MgCr3VS8 in R3m by HSE06 => energy of formation -1.04 eV per atom
Fe6AlGe in P4/mmm by r2SCAN => energy of formation -0.13 eV per atom
1T-ZrSe2 in P-3m1 by r2SCAN => energy of formation -1.58 eV per atom
La2Ni7 in R-3m by r2SCAN => energy of formation -0.26 eV per atom [lab value: La2Ni7 (P63/mmc): formation enthalpy -216 kJ/mol]
ZnGaAlO4 in Imma by r2SCAN+rVV10 => energy of formation -2.50 eV per atom
PbZrO4 in P2/c by r2SCANh => energy of formation -2.32 eV per atom
K2MgBr4 in Cmmm by r2SCAN+rVV10 => energy of formation -1.83 eV per atom
GaSI in Pca21 by optB86b-vdW => energy of formation -0.60 eV per atom
CdZnGe2As4 in I-4 by HSE06 => energy of formation -0.17 eV per atom
spinel CoCr2O4 by r2SCAN => energy of formation -2.13 eV per atom [lab value: formation enthalpy -1430 kJ/mol (298 K, thermochemical tables)]
Fe(OH)2 in P-3m1 by HSE06+D3 => energy of formation -1.31 eV per atom [lab value: formation enthalpy -568 kJ/mol (CdI2 type, 298 K)]
Sb2TeSe2 in R-3m by r2SCAN+rVV10 => energy of formation -0.23 eV per atom